Q: What does PBE give for the (100) surface of beta-Ga2O3 [C2/m] (18.2 Å film)?
A: The valence band maximum below the vacuum level is 7.02 eV.

Task: estimate the PBE result for the (11-20) surface of InPbTe2 [R-3m] (9.0 Å film).
Answer: mean nearest-neighbour (NN) spacing 3.007 Å, slab thickness between the outermost nuclei 7.367 Å and minimum interatomic distance 2.880 Å

Task: estimate the LDA result for the (110) surface of Hf2MgN3I [No. 123] (film thickness 6.7 Å).
Answer: conduction band minimum below the vacuum level 4.61 eV

Task: estimate the PBE result for Ta2NbVO10 [Pm].
Answer: calculated energy band gap 1.50 eV

Q: What does PBE give for an isolated sheet of SnGe5S3Se3?
A: The formation energy from the elements is -0.26 eV atom⁻¹.

Task: estimate the PBEsol result for the (010) surface of MnNaH4 [No. 65] (film thickness 13.5 Å).
Answer: calculated energy band gap 0.00 eV

Task: estimate the PBEsol result for Nb2ScYO8 [No. 3].
Answer: hole effective mass mh* harmonically averaged over directions 2.401 mₑ

Task: estimate the rev-vdW-DF2 result for the (10-10) surface of Sc2GaN3 [P-3m1] (10.8 Å film).
Answer: conduction band minimum below the vacuum level 3.50 eV

Q: What does r2SCAN give for the (001) surface of LaNbO4 [I41/a] (8.8 Å film)?
A: The conduction band minimum below the vacuum level is 2.91 eV.

Q: What does PBE give for the (010) surface of Ta3Hf [No. 65] (film thickness 4.7 Å) (remark: doubtful: it includes the strain energy of another functional's geometry)?
A: The surface energy is 2.11 J/m².

Task: estimate the PBE result for the (110) surface of rock salt LaSe (film thickness 8.5 Å) (remark: doubtful: it includes the strain energy of another functional's geometry).
Answer: surface energy 0.82 J/m²

Q: What does MACE-MPA-0 (machine-learned potential) give for Pb2BiLa [No. 123]?
A: The formation energy from the elements is -0.50 eV atom⁻¹.

Task: estimate the LDA result for MgV2O6 [C2/m].
Answer: unit-cell edge length a 9.139 Å, b 3.449 Å, unit-cell edge length c 6.548 Å, mass density 3.916 g/cm3, mean nearest-neighbour (NN) spacing 1.737 Å and ∠(a, c) of the conventional cell 114.1 deg
Experiment gives it a = 9.279, b = 3.502, c = 6.731 Å (powder, X-ray diffraction, on the paper's own axes).

Task: estimate the PBEsol result for Ca2PbF6 [No. 164].
Answer: unit-cell edge length a 3.951 Å, unit-cell edge length c 9.696 Å, mass density 5.085 g/cm3, mean nearest-neighbour (NN) spacing 2.351 Å and minimum interatomic distance 2.299 Å

Task: estimate the MACE-MPA-0 (machine-learned potential) result for Te3MoO12 [No. 123].
Answer: K0 152 GPa

Q: What does r2SCAN give for the Mn_{Ni} defect in NiSi2 [No. 225] (1/8 substitution)?
A: The density of electronic states g(E) within roughly 0.4 eV on either side of the Fermi level is 0.206 states/eV per atom.